DFT results

[LDA] Fe3Co2Pd2 [R3m], -3.6% uniaxial strain along [0001] (remark: doubtful): density of states within about 0.2 eV of the Fermi level = 1.437 states/eV per atom, spin polarisation near the Fermi level = -31.75 %, energy relative to the unstrained cell = 14.63 meV/atom
[revPBE] Au3Ag3Sn2 [#25], P = 2.5 GPa: density of states within about 0.2 eV of the Fermi level = 0.303 states/eV per atom
[PBEsol] MnSn2 [#140]: density of states within about 0.2 eV of the Fermi level = 0.531 states/eV per atom, spin polarisation near the Fermi level = -32.21 %, largest spin moment on one atom = 2.253 μB; vs measured: ordered moment = 2.33 μB (for Mn, neutron diffraction)
[PBEsol] HfTi2Si3 [#65], P = 12 GPa (remark: doubtful): density of states within about 0.2 eV of the Fermi level = 0.454 states/eV per atom
[SCAN] ScZnTlC2 [#115] (remark: doubtful): density of states within about 0.2 eV of the Fermi level = 0.200 states/eV per atom
[PBE] YMo4N5 [P4/mmm], -3% uniaxial strain along [001]: density of states within about 0.2 eV of the Fermi level = 0.724 states/eV per atom
[PBEsol] MoReS2Te2, free-standing 2D crystal, uniaxial strain of +2.4% parallel to the shortest primitive vector: density of states within about 0.2 eV of the Fermi level = 0.578 states/eV per atom, energy relative to the unstrained cell = 4.956 meV/atom, uniaxial stress, positive in tension = 1.890 N/m
[PBE] Ag5CdSn2 [Pmm2], +2% uniaxial strain along [100]: density of states within about 0.2 eV of the Fermi level = 0.263 states/eV per atom